Hf2PdS6 in P-1 was studied in MS1, where its computed band gap equals 0.94 eV.
Experiment gives WTe2 (1T' monolayer, Pmn21) a band gap of 0.06 eV (monolayer, film, ARPES). Within r2SCAN+rVV10, a two-dimensional structure of WTe2 in P-6m2 (thickness of 3 layers) is found to have a computed band gap of 1.11 eV.
In the lab, Ag2SnSe3 (phase not stated) shows a band gap of 0.84 eV (77 K, photoelectric measurements). Ag2SnSe3 in Fdd2 was studied in HSE06, where its computed band gap equals 0.31 eV.
NdCo2P2 in I4/mmm was studied in PBEsol, where its computed band gap equals 0.00 eV.
When bulk SnO2 (P42/mnm) is measured, the band gap is 3.6 eV (300 K, optical). The (101) face of rutile SnO2 (thickness t = 8.0 Å) was studied in HSE06, where its computed band gap equals 2.28 eV.
Within r2SCAN+rVV10, the (110) face of Sc4RuAg3 in P4/mmm (thickness t = 11.5 Å) is found to have a computed band gap of 0.00 eV.
The (11-20) face of Ta7Mo in R-3m (thickness t = 11.5 Å) was studied in HSE06, where its computed band gap equals 0.00 eV.
Ti2ZnN in P63/mmc was studied in HSE06, where its computed band gap equals 0.00 eV.
The (110) face of Co4NiAl5 in P4/mmm (thickness t = 8.0 Å) was studied in HSE06, where its computed band gap equals 0.00 eV.
Within optB88-vdW, the (010) face of La3GaSi in P2_1/m (thickness t = 9.7 Å) is found to have a computed band gap of 0.00 eV.
Within r2SCAN, Co5NiAl6 in Immm is found to have a computed band gap of 0.00 eV.
The (001) surface of NiTa2O6 in P42/mnm (18.0 Å film) was studied in HSE06 (remark: doubtful), where its computed band gap equals 3.95 eV.